Task: estimate the r²SCAN result for SrPrTc2O5N (space group I222, No. 23) (remark: 4f moments left out).
Answer: magnetic moment per atom 0.00 μB per atom

Q: What does r2SCAN+rVV10 give for LuVBi2 (space group Cmcm, No. 63)?
A: The magnetic moment per atom is 0.00 μB per atom.

Q: What does r2SCAN+U give for SrLaCoSbO6 (space group R3)?
A: The ΔHf is -2.56 eV atom⁻¹.

Q: What does r2SCAN+U give for CuAlO(AsO4) (space group Pnma, No. 62)?
A: The ΔHf is -1.88 eV atom⁻¹.

Q: What does r²SCAN give for YMn2ScO6 (space group P31m, No. 157)?
A: The bulk modulus K is 179 GPa.

Task: estimate the HSE06 result for LaAl7V6O18 (space group R-3).
Answer: computed band gap 3.34 eV

Task: estimate the r²SCAN result for TaPd2Ge3 (space group Cmcm, No. 63).
Answer: magnetic moment per atom 0.00 μB per atom

Task: estimate the r2SCAN+rVV10 result for ScAlSe3 (space group C2/m, No. 12) (spin-restricted).
Answer: computed band gap 1.80 eV

Q: What does rev-vdW-DF2 give for PdGeS3 (space group Pbam, No. 55)?
A: The cell volume per atom is 22.0 Å3/atom.

Task: estimate the r²SCAN result for Ca3RuCu2 (space group P21/m, No. 11).
Answer: cell volume per atom 24.9 Å3/atom

Task: estimate the r2SCAN+U result for ZnFeO2 (space group Pca21, No. 29).
Answer: maximum local magnetic moment 3.28 μB, μ0M 0.00 T and lowest energy among non-FM spin configurations, referenced to FM -46 meV per magnetic atom

Q: What does r²SCAN give for BaHg2(AsO4)2 (space group P-1, No. 2)?
A: The bulk modulus K is 45 GPa.

Task: estimate the r²SCAN result for Ga3N2 (space group P-3m1).
Answer: cell volume per atom 13.1 Å3/atom

Task: estimate the r²SCAN result for SrZr2N2S2 (space group R-3m, No. 166).
Answer: magnetic moment per atom 0.00 μB per atom

Task: estimate the r²SCAN result for GeRuO4 (space group I41md, No. 109).
Answer: maximum altermagnetic spin splitting 0.52 eV, avg. altermagnetic splitting ΔE_avg 0.104 eV and E(lowest non-altermagnetic order) − E(lowest altermagnetic order) 31.4 meV per magnetic atom

Task: estimate the HSE06 result for Cs2CuInCl6 (space group Fm-3m, No. 225).
Answer: computed band gap 1.53 eV

Task: estimate the r2SCAN+U result for Mn2TiO6 (space group P42/mnm, No. 136).
Answer: E(lowest non-altermagnetic order) − E(lowest altermagnetic order) -3.2 meV per magnetic atom

Task: estimate the r2SCAN+rVV10 result for Zn2In2S5 (space group Cm, No. 8) (spin-restricted).
Answer: cell volume per atom 21.2 Å3/atom
As measured, Zn2In2S5 (R3m) has a volume of 22.00 Å³/atom (diffraction).

Q: What does r²SCAN give for Na4PbTi3(CN2)8 (space group R-3m)?
A: The cell volume per atom is 12.2 Å3/atom.

Q: What does the learned potential PET-MAD, at its own relaxed structure and not DFT's give for Hg4SiO4 (space group I-4, No. 82)?
A: The equilibrium volume predicted by a machine-learned interatomic potential is 19.22 Å3/atom, the ML-potential energy of formation for structures optimised with the same potential is -1.165 eV atom⁻¹ and the machine-learned force field energy above the hull of competing phases at MLFF-optimised geometries is 53 meV atom⁻¹.

Task: estimate the r²SCAN result for MnFeSi (space group Pnma, No. 62).
Answer: cell volume per atom 12.2 Å3/atom

Q: What does r²SCAN give for RbLi(NO3)2 (space group P-421m, No. 113)?
A: The density ρ is 1.80 g/cc, the E_compound − E_competing phases is 68 meV atom⁻¹ and the E_coh per atom is 3.87 eV atom⁻¹.

Q: What does HSE06 give for LaCuRe2O6 (space group R32)?
A: The computed band gap is 2.45 eV.

Q: What does derived from r2SCAN and from the RPA on formation and cohesion (on r2SCAN's orbitals) give for SrNi2As2 (space group I4/mmm, No. 139)?
A: The absolute difference between the RPA and DFT formation energies is 0.06 eV atom⁻¹.